{"formula": "alpha-scandium(10-10) surface", "xc": "r2SCAN+rVV10", "vacuum work function [eV]": 3.67, "measured": "Sc (hcp, P63/mmc): work function = 3.5 eV"}
{"formula": "Y2AlS(101) surface", "sg": "Cmcm", "xc": "DFT-r2SCAN", "vacuum work function [eV]": 3.32}
{"formula": "Ni5Si3(0001) surface", "sg": "P6_3/mcm", "case": "NSP calculation", "xc": "DFT-r2SCAN", "vacuum work function [eV]": 4.33}
{"formula": "lanthanum tritelluride(010) surface", "sg": "Cmcm", "xc": "vdW-DF-cx", "vacuum work function [eV]": 5.15, "measured": "LaTe3 (Cmcm): work function = 4.7 eV (film, 20 nm, (010) face, Kelvin probe force microscopy immediately after exfoliation)"}
{"formula": "NbGeAs(001) surface", "sg": "P4/nmm", "xc": "DFT-r2SCAN", "vacuum work function [eV]": 5.21}
{"formula": "fcc La", "sg": "Fm-3m", "case": "(331) surface", "xc": "r2SCAN+rVV10", "vacuum work function [eV]": 3.02, "measured": "La (P63/mmc): work function = 3.4 eV (polycrystal, preferred literature value)"}
{"formula": "HfNi4P2(111) surface", "sg": "P4_2/mnm", "case": "NSP calculation", "xc": "DFT-r2SCAN", "vacuum work function [eV]": 4.20}
{"formula": "FePd2(0001) surface", "sg": "P-3m1", "xc": "DFT-r2SCAN", "vacuum work function [eV]": 4.62}
{"formula": "fluorite-type rhodium dihydride(331) surface", "xc": "DFT-r2SCAN", "vacuum work function [eV]": 4.89}
{"formula": "Sc2Ti3Si4(010) surface", "sg": "Pnma", "xc": "DFT-r2SCAN", "vacuum work function [eV]": 4.86}
{"formula": "LaIr2Al9", "sg": "I41/amd", "case": "(112) surface", "xc": "DFT-r2SCAN", "vacuum work function [eV]": 4.05}
{"formula": "BiTeSe4(100) surface", "sg": "P2/m", "xc": "r2SCAN+rVV10", "vacuum work function [eV]": 5.83}
{"formula": "TiTe5(021) surface", "sg": "Cmcm", "xc": "r2SCAN+rVV10", "vacuum work function [eV]": 4.62}
{"formula": "Co3Al(210) surface", "sg": "Fm-3m", "xc": "DFT-r2SCAN", "vacuum work function [eV]": 4.42}
{"formula": "Fe4Ni(11-20) surface", "sg": "R-3m", "xc": "DFT-r2SCAN", "vacuum work function [eV]": 4.80}
{"formula": "Ni5CuSi3(10-10) surface", "sg": "P6_3/mcm", "case": "NSP calculation", "xc": "DFT-r2SCAN", "vacuum work function [eV]": 5.06}
{"formula": "Ni5Cu6(112) surface", "sg": "C2/m", "xc": "DFT-r2SCAN", "vacuum work function [eV]": 4.88}
{"formula": "Cu4TeSe5(111) surface", "sg": "Pmmn", "xc": "DFT-r2SCAN", "vacuum work function [eV]": 5.21}
{"formula": "A15 Mo3Pt(221) surface", "sg": "Pm-3n", "xc": "DFT-r2SCAN", "vacuum work function [eV]": 4.35}
{"formula": "AuCu3-type YSn3(221) surface", "xc": "DFT-r2SCAN", "vacuum work function [eV]": 3.85}
{"formula": "L12 Fe3Ga(111) surface", "sg": "Pm-3m", "xc": "DFT-r2SCAN", "vacuum work function [eV]": 4.74}
{"formula": "Cu3AsSe2S2(101) surface", "sg": "C2", "xc": "DFT-r2SCAN", "vacuum work function [eV]": 5.43}
{"formula": "ScHf3Zr2(30-32) surface", "sg": "P-62m", "xc": "DFT-r2SCAN", "vacuum work function [eV]": 3.51}
{"formula": "Nd3Ru2B2N3(112) surface", "sg": "I4/mmm", "xc": "DFT-r2SCAN", "vacuum work function [eV]": 3.06}